Computed values

compound	space group	case	method	calculated direct gap E_g,dir [eV]	experiment
wurtzite AlN	P63mc, No. 186	-	GW (G0W0 from LDA)	5.643	band gap = 6.2 eV (2H, 300 K)
Cd2SnGeO6	R3	-	HSE06@PBE	3.253	-
InGaAlP3	Cm, No. 8	-	GLLB-SC	2.805	-
zinc blende CdS	-	under an applied pressure of 1 GPa	GW (G0W0 from PBE)	1.972	CdS (sphalerite, F-43m) at ambient pressure: band gap = 2.4 eV
CaZn3O4	Amm2, No. 38	-	mBJ	3.159	-
Ga3AlAs4	Cm, No. 8	+1.5% uniaxial deformation along [001]	HSE06@PBE	1.392	Ga0.75Al0.25As (alloy, F-43m): band gap = 1.81 eV (film, 300 K, direct, reflectivity)
WMoSe3Te	P3m1, No. 156	-2.25% uniaxial deformation along [1-100]	GLLB-SC	1.352	-
MgZn2O3	Imm2, No. 44	-1.2% uniaxial deformation along [001]	DFT-PBEsol	1.415	MgZn2O3 (alloy, P63mc): band gap = 3.99 eV (film, optical transmission)
zinc blende BN	-	-	DFT-PBEsol	8.733	BN (hexagonal (layered), P63/mmc): smallest direct gap = 6.42 eV (film, 300 K, photocurrent excitation spectroscopy)
Al2Ga2P3As	Pm, No. 6	under an applied pressure of 1.5 GPa	DFT-PBE	1.417	-
Ruddlesden-Popper Sr2SnO4	I4/mmm, No. 139	ε_biax = +1.6% in the (110) plane, all other strains zero	HSE06@PBE	4.538	unstrained Sr2SnO4 (Cmce): optical gap = 4.6 eV (roughly, at an unstated temperature, by optical absorption)
Zn2SSe	P3m1	+1% biaxial strain in the (0001) plane	GW (G0W0 from PBE)	2.420	-
Bi2Te3	-	nanosheet	HSE03	1.681	-
Pb2ZrSnO6	Pmm2, No. 25	-	GLLB-SC	4.273	-
Sr2HfPbO6	Pmm2	-	PBE0	3.350	-
HfTiO4	Pc, No. 7	+1.2% uniaxial deformation along [010]	DFT-PBE	2.868	-